Computed values

trigonal Hg3S2Se (space group P3m1) | r²SCAN | V/N 27.3 Å³/atom
delafossite InAgO2 (space group R-3m) | GGA-PBE | V/N 15.6 Å³/atom [measured: volume = 14.63 Å³/atom (diffraction)]